Calculated properties

We ran r²SCAN on NaMn7Ir6As (space group P4/nmm) and found that its largest atomic magnetic moment is 3.54 Bohr magnetons and its energy of the lowest non-ferromagnetic order relative to the ferromagnetic state is -169 meV per magnetic atom.
When Pa2CuAu3 (space group Fmmm) is calculated with r²SCAN (remark: the magnetic order is undecided), the largest atomic magnetic moment is 0.84 Bohr magnetons.
We ran r²SCAN on Mn2Fe2Rh5Hg3 (space group I-4m2) (remark: the magnetic order is undecided) and found that its largest atomic magnetic moment is 3.78 Bohr magnetons, its magnetic polarization J is 0.00 T, its absolute spin polarisation at the Fermi level is 0.00 % and its energy of the lowest non-ferromagnetic order relative to the ferromagnetic state is -1 meV per magnetic atom.
We ran r2SCAN+U on Al2VO4 (space group Pnma) and found that its largest atomic magnetic moment is 2.26 Bohr magnetons, its magnetic polarization J is 0.00 T and its energy of the lowest non-ferromagnetic order relative to the ferromagnetic state is -3 meV per magnetic atom.
We ran r²SCAN on LaCeO2 (space group C2/m) (remark: the magnetic order is undecided) and found that its largest atomic magnetic moment is 1.00 Bohr magnetons, its magnetic polarization J is 0.32 T and its absolute spin polarisation at the Fermi level is 39 %.
We ran r2SCAN+rVV10 on CoTe3 (space group P21/c) and found that its largest atomic magnetic moment is 0.64 Bohr magnetons, its magnetic polarization J is 0.05 T, its absolute spin polarisation at the Fermi level is 38 % and its energy of the lowest non-ferromagnetic order relative to the ferromagnetic state is 7 meV per magnetic atom.
We ran r2SCAN+U on Ba7CuFe8As16O44 (space group Amm2) and found that its largest atomic magnetic moment is 3.72 Bohr magnetons, its magnetic polarization J is 0.00 T and its energy of the lowest non-ferromagnetic order relative to the ferromagnetic state is -167 meV per magnetic atom.
When TaMn2Al5 (space group I4/mmm) is calculated with r²SCAN, the largest atomic magnetic moment is 2.76 Bohr magnetons, the magnetic polarization J is 0.51 T, the absolute spin polarisation at the Fermi level is 18 % and the energy of the lowest non-ferromagnetic order relative to the ferromagnetic state is 21.4 meV per magnetic atom.
We ran r²SCAN on MgAlV4O8 (space group F-43m) (remark: the magnetic order is undecided) and found that its largest atomic magnetic moment is 1.59 Bohr magnetons, its magnetic polarization J is 0.00 T and its absolute spin polarisation at the Fermi level is 0.00 %.
We ran r2SCAN+rVV10 on Na2PaI6 (space group Pnnm) (remark: the magnetic order is undecided) and found that its largest atomic magnetic moment is 1.04 Bohr magnetons, its magnetic polarization J is 0.03 T and its energy of the lowest non-ferromagnetic order relative to the ferromagnetic state is 0.0 meV per magnetic atom.
Experiment gives Tm3Fe5O12 (Ia-3d) a saturation magnetisation of 0.1431 T (garnet, 300 K). When thulium iron garnet (Tm3Fe5O12) is calculated with r2SCAN+U+rVV10 (remark: 4f moments left out), the largest atomic magnetic moment is 3.96 Bohr magnetons, the magnetic polarization J is 0.25 T and the energy of the lowest non-ferromagnetic order relative to the ferromagnetic state is -194 meV per magnetic atom.
We ran r²SCAN on Pb2Gd22O35 (space group P2/m) (remark: the magnetic order is undecided) and found that its largest atomic magnetic moment is 6.85 Bohr magnetons, its magnetic polarization J is 0.19 T and its energy of the lowest non-ferromagnetic order relative to the ferromagnetic state is -4 meV per magnetic atom.
When Li11Nb4O16 (space group Cm) is calculated with r²SCAN (remark: the magnetic order is undecided), the largest atomic magnetic moment is 0.37 Bohr magnetons, the magnetic polarization J is 0.04 T and the energy of the lowest non-ferromagnetic order relative to the ferromagnetic state is 0.1 meV per magnetic atom.
When RuIr3O8 (space group Immm) is calculated with r²SCAN, the largest atomic magnetic moment is 0.49 Bohr magnetons, the magnetic polarization J is 0.05 T, the absolute spin polarisation at the Fermi level is 9 % and the energy of the lowest non-ferromagnetic order relative to the ferromagnetic state is 9 meV per magnetic atom.
We ran HSE on calcite-type chromium orthoborate and found that its largest atomic magnetic moment is 2.49 Bohr magnetons, its magnetic polarization J is 0.00 T and its energy of the lowest non-ferromagnetic order relative to the ferromagnetic state is -2 meV per magnetic atom.
When Co3Ge (space group Fm-3m) is calculated with r²SCAN, the largest atomic magnetic moment is 1.85 Bohr magnetons, the magnetic polarization J is 1.15 T, the absolute spin polarisation at the Fermi level is 54 % and the energy of the lowest non-ferromagnetic order relative to the ferromagnetic state is 116 meV per magnetic atom.
When TiMo2Al5Si (space group C2) is calculated with r²SCAN, the largest atomic magnetic moment is 0.34 Bohr magnetons, the magnetic polarization J is 0.06 T, the absolute spin polarisation at the Fermi level is 24 % and the energy of the lowest non-ferromagnetic order relative to the ferromagnetic state is 7 meV per magnetic atom.
We ran r2SCAN+U on CaV4O9 (space group P4/n) (remark: the magnetic order is undecided) and found that its largest atomic magnetic moment is 0.70 Bohr magnetons, its magnetic polarization J is 0.00 T and its energy of the lowest non-ferromagnetic order relative to the ferromagnetic state is -3 meV per magnetic atom.
When Na3VCl6 (space group C2) is calculated with HSE (remark: the magnetic order is undecided), the largest atomic magnetic moment is 1.76 Bohr magnetons, the magnetic polarization J is 0.09 T and the energy of the lowest non-ferromagnetic order relative to the ferromagnetic state is 0.0 meV per magnetic atom.
We ran r²SCAN on Ni5GaTe2 (space group I4/mmm) and found that its largest atomic magnetic moment is 0.31 Bohr magnetons, its magnetic polarization J is 0.00 T, its absolute spin polarisation at the Fermi level is 0.00 % and its energy of the lowest non-ferromagnetic order relative to the ferromagnetic state is -4 meV per magnetic atom.
When Mn2Co (space group I4/mmm) is calculated with r²SCAN, the largest atomic magnetic moment is 3.41 Bohr magnetons, the magnetic polarization J is 0.00 T, the absolute spin polarisation at the Fermi level is 0.00 % and the energy of the lowest non-ferromagnetic order relative to the ferromagnetic state is -180 meV per magnetic atom.
When Ca15CuO16 (space group Immm) is calculated with r2SCAN0 (remark: the magnetic order is undecided), the largest atomic magnetic moment is 0.79 Bohr magnetons, the magnetic polarization J is 0.03 T and the energy of the lowest non-ferromagnetic order relative to the ferromagnetic state is 0.0 meV per magnetic atom.
Measurements on Ni3V2O8 (Cmce) find an ordered moment of 2.28 μB (single crystal, for Ni, 0.1 K, single-crystal neutron diffraction). We ran r2SCAN+U on Ni3V2O8 (space group Cmce) (remark: the magnetic order is undecided) and found that its largest atomic magnetic moment is 1.68 Bohr magnetons, its magnetic polarization J is 0.17 T and its energy of the lowest non-ferromagnetic order relative to the ferromagnetic state is 0.0 meV per magnetic atom.
When Ni9Pt (space group Cmmm) is calculated with r²SCAN, the largest atomic magnetic moment is 0.85 Bohr magnetons, the magnetic polarization J is 0.76 T, the absolute spin polarisation at the Fermi level is 78 % and the energy of the lowest non-ferromagnetic order relative to the ferromagnetic state is 35 meV per magnetic atom.
We ran r2SCAN+U on CaTi3O5 (space group P21/m) and found that its largest atomic magnetic moment is 0.89 Bohr magnetons, its magnetic polarization J is 0.00 T and its energy of the lowest non-ferromagnetic order relative to the ferromagnetic state is -143 meV per magnetic atom.
When CoAs2O4 (space group P42/mbc) is calculated with r2SCAN+U, the largest atomic magnetic moment is 2.59 Bohr magnetons, the magnetic polarization J is 0.00 T and the energy of the lowest non-ferromagnetic order relative to the ferromagnetic state is -6 meV per magnetic atom.
We ran r²SCAN on NiIr3Pt3Au3 (space group R-3m) and found that its largest atomic magnetic moment is 1.13 Bohr magnetons, its magnetic polarization J is 0.00 T, its absolute spin polarisation at the Fermi level is 0.00 % and its energy of the lowest non-ferromagnetic order relative to the ferromagnetic state is -20 meV per magnetic atom.
When Fe3V2O8(AsO4) (space group Cmcm) is calculated with r2SCAN+U, the largest atomic magnetic moment is 4.00 Bohr magnetons and the energy of the lowest non-ferromagnetic order relative to the ferromagnetic state is -25 meV per magnetic atom.
When NaMnW2O8 (space group P-1) is calculated with r²SCAN, the largest atomic magnetic moment is 3.23 Bohr magnetons, the magnetic polarization J is 0.00 T and the energy of the lowest non-ferromagnetic order relative to the ferromagnetic state is -5 meV per magnetic atom.
We ran r²SCAN on Er3Co2Ge3 (space group Cmcm) (remark: 4f moments left out) and found that its largest atomic magnetic moment is 1.23 Bohr magnetons, its magnetic polarization J is 0.00 T, its absolute spin polarisation at the Fermi level is 0.00 % and its energy of the lowest non-ferromagnetic order relative to the ferromagnetic state is -6 meV per magnetic atom.
When Sr5CuIr4O18 (space group P1) is calculated with r²SCAN, the largest atomic magnetic moment is 0.94 Bohr magnetons and the magnetic polarization J is 0.00 T.
We ran r²SCAN on CaGd2MgAlSi3O11N (space group F222) (remark: the magnetic order is undecided) and found that its largest atomic magnetic moment is 6.88 Bohr magnetons, its magnetic polarization J is 0.00 T and its energy of the lowest non-ferromagnetic order relative to the ferromagnetic state is 0.0 meV per magnetic atom.